DFT results

According to revPBE, CrWN2 (chromium tungsten nitride) (P-6m2) (-0.5% biaxial strain in the (0001) plane) has a net magnetic moment μ of 0.28 μ_B/atom.
At the SevenNet-0 (machine-learned potential) level, Fe3Co7 intermetallic (Amm2) (+1% biaxial strain in the (001) plane) shows an E_strain of 1.280 meV/atom and an avg. in-plane stress (+ = tension) of 1.822 GPa.
At the MACE-MPA-0 (machine-learned potential) level, LuDyFe4 intermetallic (F-43m) (+2.4% biaxial strain in the (001) plane) shows a mean atomic volume of 16.2 Å³/atom.
At the LDA level, strontium cobalt tungstate (I4/m) (remark: doubtful) shows a N(E) within ~0.2 eV of EF of 0.245 states/eV per atom and an electron spin polarization in an energy window around EF of 66.89 %.
According to MEAM (force field), Fe9Co5Ni2 intermetallic (P4/mmm) has a mean atomic volume of 11.6 Å³/atom.
According to PBE, zinc-blende ZnS (F-43m) (remark: without LO-TO splitting) has a highest optical phonon frequency at Γ of 261 cm⁻¹. Measurements on ZnS (F-43m) find a highest zone-centre phonon of 278 cm⁻¹ (at 16 K, by Raman scattering).
At the PBE+SOC level, TiRu2Al intermetallic (P4/mmm) (+1% uniaxial strain along [001]) shows a calculated band gap Eg of 0.00 eV.
At the PBEsol level, SnGe (P63mc) (remark: doubtful) shows a N(E) within ~0.2 eV of EF of 0.043 states/eV per atom.
At the r²SCAN level, HfTi2NiSi4 (hafnium titanium nickel silicide) (Pm) shows a shortest Ti–neighbor distance in the first coordination shell of 2.591 Å and a maximum distance from Ti to its first-shell neighbors of 2.758 Å.
At the MACE-MPA-0 (machine-learned potential) level, PtNi7Si8 (platinum nickel silicide) (Cm) shows a VRH shear modulus G of 70.74 GPa, a Hill-averaged Young's modulus of 185.7 GPa, a Poisson's ratio (Voigt–Reuss–Hill average) of 0.313, a longitudinal sound velocity vl (polycrystalline) of 6.142 km s⁻¹, a shear sound speed (polycrystalline) of 3.207 km s⁻¹ and a Debye temperature from elastic constants of 459.9 K.
At the MACE-MPA-0 (machine-learned potential) level, La2FeAlO6 (P4/mmm) shows an elastic constant C44 of 107.1 GPa, a Poisson's ratio (Voigt–Reuss–Hill average) of 0.258, a longitudinal sound velocity vl (polycrystalline) of 6.971 km s⁻¹, a shear sound speed (polycrystalline) of 3.984 km s⁻¹ and a Debye temperature from elastic constants of 581.0 K.
According to LAK, Al2AsP (F-43m) has a reciprocal of the direction-averaged inverse hole effective mass of 0.329 m_0.
According to r2SCAN+D4, Li5BiO (F-43m) (at 2 GPa) has a calculated minimum vertical band gap of 0.716 eV.
At the LDA (VWN) level, NbTiCN (P4/mmm) shows a N(E) within ~0.2 eV of EF of 0.388 states/eV per atom and an average Fermi velocity of 7.075 10⁵ m/s.
At the HSE06 level, NbCrN2 (P4/mmm) (+1.5% uniaxial strain along [100]) shows a maximum local spin moment of 2.990 μB.
According to PBE, a 2D slab of Sb2SeTe2 (+1% biaxial strain in its plane) has a mean nearest-neighbour distance of 2.985 Å, a vertical distance between the top and bottom atoms of 7.215 Å, a shortest Te–neighbor distance in the first coordination shell of 3.017 Å and a maximum distance from Te to its first-shell neighbors of 3.192 Å.
At the PBEsol level, Nb4N2O (P-6m2) shows a crystallographic density Dx of 7.957 g/cm3, a mean nearest-neighbour distance of 2.126 Å, a lattice parameter along the a axis of 3.251 Å, a cell parameter along the c axis of 9.479 Å and a mean distance between the nitrogen site and the 6 closest atoms of 2.246 Å.
According to PBEsol, Mn2Fe3 intermetallic (Fmmm) (-3.6% biaxial strain in the (001) plane, other dimensions held) has a mean nearest-neighbour distance of 2.303 Å, a shortest Fe–neighbor distance in the first coordination shell of 2.303 Å and a maximum distance from Fe to its first-shell neighbors of 2.392 Å.
At the PBEsol level, Cu2GaAlO4 (copper gallium aluminum oxide) (P-3m1) (+1% biaxial strain in the (0001) plane) shows an E_strain of 1.588 meV/atom and an avg. in-plane stress (+ = tension) of 3.008 GPa.
According to PBEsol, zinc oxide (F-43m) has a calculated band gap Eg of 0.58 eV. As measured, ZnO (F-43m) has a band gap of 3.27 eV (zinc blende).
At the r²SCAN level, MnFePtNi9 intermetallic (Amm2) (remark: doubtful: it includes the strain energy of another functional's geometry) shows a formation energy of -0.12 eV atom⁻¹.
At the PBE level, WTaFe2 intermetallic (Fm-3m) shows a calculated band gap Eg of 0.00 eV.
According to PBE, Ag3Cu3Sn2 intermetallic (Pm) has a bulk elastic modulus of 92 GPa.
According to revPBE, MoTa5C3N3 (P3m1) has a N(E) within ~0.4 eV of EF of 0.348 states/eV per atom.